First-principles data

Crystal & Symmetry & Case & Theory & Remark & Result & lab value \\
\hline
3C-SiC & - & +3% (111) biaxial strain & rSCAN & - & V/N 10.9 Å3/atom & unstrained SiC (F-43m): volume 10.35 Å³/atom (diffraction) \\
Cu$_2$GaAlO$_4$ & P$\bar{3}$m1, trigonal & +3% (0001) biaxial strain & GW (G0W0 from PBE) & - & theoretical energy band gap 2.27 eV & unstrained CuAl0.5Ga0.5O2 (alloy, R-3m): band gap 2.84 eV (optical absorption) \\
Ti$_2$Sn$_2$S$_7$Se & P3m1, trigonal & [1$\bar{1}$00] axis strained uniaxially by -1.2% & PBE+D3(BJ) & - & V/N 20.8 Å3/atom & - \\
PbHgSeTe & Pmm2, orthorhombic & - & PBEsol+D3(BJ) & - & V/N 36.2 Å3/atom & - \\
Sc$_2$InN$_3$ & Immm, orthorhombic & - & DFT (r2SCAN) & - & static ε$_r$ 41.2 & - \\
ScCuTi$_2$O$_6$ & I$\bar{4}$2m, tetragonal & - & PBE+U & - & theoretical lowest direct band-gap energy E$_{dir}$ 1.573 eV & - \\
ScGaZnO$_4$ & R3m, rhombohedral & - & DFT (r2SCAN) & - & theoretical lowest direct band-gap energy E$_{dir}$ 2.939 eV & - \\
In$_5$ScN$_6$ & Pmm2, orthorhombic & keeping the In$_5$AlN$_6$ lattice & GFN1-xTB (tight binding) & without LO-TO splitting & highest Γ-point phonon frequency 480 cm⁻¹ & - \\
GaBNP & P-6m2 & -1.2% biaxial strain in the (0001) plane & RPBE+D3 & - & energy difference ΔE with respect to the unstrained lattice 8.631 meV/atom; ⟨σ$_∥$⟩ (tension positive) -7.355 GPa & - \\
OsPBi & Pmn2$_1$, orthorhombic & - & r²SCAN+D3(BJ)+SOC & doubtful & N(E) within ~0.2 eV of E$_F$ 0.096 states/eV per atom & - \\
Ag3Cl2Br & P-6m2 & - & MS2 & - & V/N 22.4 Å3/atom & - \\
Fe$_6$PtPd & P4/mmm, tetragonal & - & PET-OMat-S (machine-learned potential) & - & B$_0$ 125 GPa & - \\
In$_4$Te$_2$SeS & P3m1, trigonal & P3m1 ordered phase, 0% dissimilar pairs & HSE06@PBE & - & theoretical energy band gap 0.72 eV & - \\
Al$_3$P$_2$As & Imm2, orthorhombic & - & DFT-LDA & - & unit cell dimension a 3.896 Å; cell parameter along the b axis 11.69 Å; c 5.507 Å; density 2.885 g/cc; average nearest-neighbor distance 2.369 Å; minimum first-shell coordination distance d$_{min}$ of P 2.357 Å & - \\
Janus SnSSe & P3m1 & - & DFT-LDA & - & E$_f$ -0.41 eV per atom & - \\
BaAl$_2$HfO$_6$ & P4/mmm, tetragonal & - & DFT (PBEsol) & - & theoretical lowest direct band-gap energy E$_{dir}$ 2.526 eV & - \\
MgAg$_6$ & I4/mmm, tetragonal & - & DFT (PBEsol) & - & unit cell dimension a 2.926 Å; c 27.61 Å; density 9.431 g/cc; average nearest-neighbor distance 2.855 Å; minimum first-shell coordination distance d$_{min}$ of Mg 2.859 Å; longest Mg–X distance (X = first-shell neighbor) 2.926 Å & - \\
ordered Cd$_{0.5}$Zn$_{0.5}$O & Cm, monoclinic & - & WC & - & V/N 13.7 Å3/atom & - \\
TiGeSi$_2$O$_8$ & P3m1, trigonal & at a pressure of 5 GPa & rigid-ion Morse (force field) & - & V/N 18.7 Å3/atom & - \\
C40 VSi$_2$ & - & [11$\bar{2}$0] axis strained uniaxially by -2.4% & DFT (r2SCAN) & - & V/N 12.3 Å3/atom & unstrained VSi2 (P6422): volume 12.82 Å³/atom (diffraction) \\
ScV$_6$Sn$_6$ & P6/mmm, hexagonal & - & DFT (PBE) & - & maximum local spin moment 0.000 μB & - \\
Gd2Ni3In9 & Cmcm & - & PBE+U & - & maximum local spin moment 6.990 μB & - \\
ordered ZnS$_{0.875}$Te$_{0.125}$ & P3m1, trigonal & [11$\bar{2}$0] axis strained uniaxially by +2.4% & MACE-MPA-0 (machine-learned potential) & - & V/N 21.4 Å3/atom & - \\
ordered AlAs$_{0.5}$Sb$_{0.5}$ & R3m, rhombohedral & - & PBE+D3(BJ) & - & V/N 25.9 Å3/atom & - \\